Simulation summary

compound; symmetry; system; method; remark; result; measured
ScAu2; I4/mmm; (001) surface, 4.4 Å film; WC; -; average DOS within approximately ±0.2 eV of the Fermi level 0.753 states/eV per atom; -
B3 ZnO; -; -; AM05; -; volume per atom 12 Å³ per atom; ZnO (P63mc): volume 11.90 Å³/atom (298 K, diffraction)
ScAl₃N₄; Cm; (010)-oriented surface, slab thickness = 8.0 Å; optB88-vdW; -; EA 2.4 eV; -
CdHgSeTe; P3m1; (112̄0)-oriented surface, slab thickness = 11.4 Å; PBEsol+D3(BJ); doubtful: it includes the strain energy of another functional's geometry; specific surface energy 0.4 J/m²; -
HfTiO₄; P2₁/c; (010)-oriented surface, slab thickness = 9.5 Å; PBE; -; specific surface energy 0.8 J/m²; -
PdNiSi₂; Pmn2₁; (010)-oriented surface, slab thickness = 5.4 Å; PBE; -; average DOS within approximately ±0.2 eV of the Fermi level 0.688 states/eV per atom; -
ZrTiAl₂Sb₂; F222; As-for-Sb substitution (As_Sb), doped with 25% arsenic; LAK; -; average DOS within approximately ±0.4 eV of the Fermi level 0.403 states/eV per atom; -
L12 ScIr₃; -; (111)-oriented surface, slab thickness = 11.2 Å; PET-MAD-S 1.6 (machine-learned potential); -; specific surface energy 2.3 J/m²; -
Cs5ClBr4; I4/m; (100) surface, 11.3 Å film; PBE; -; EA 0.7 eV; -
HgZnTe₂; P3m1; (112̄0)-oriented surface, slab thickness = 4.4 Å; RPBE+D3(BJ); -; EA 2.9 eV; -
beta-CuPd; -; Li-for-Cu substitution (Li_Cu), substitution level 1/16; MACE-MPA-0 (machine-learned potential); -; substitution energy -0.7 eV; -
In₃PAsSb; Cm; -; r2SCAN+D3(BJ); doubtful: it includes the strain energy of another functional's geometry; E_f -0.3 eV per atom; -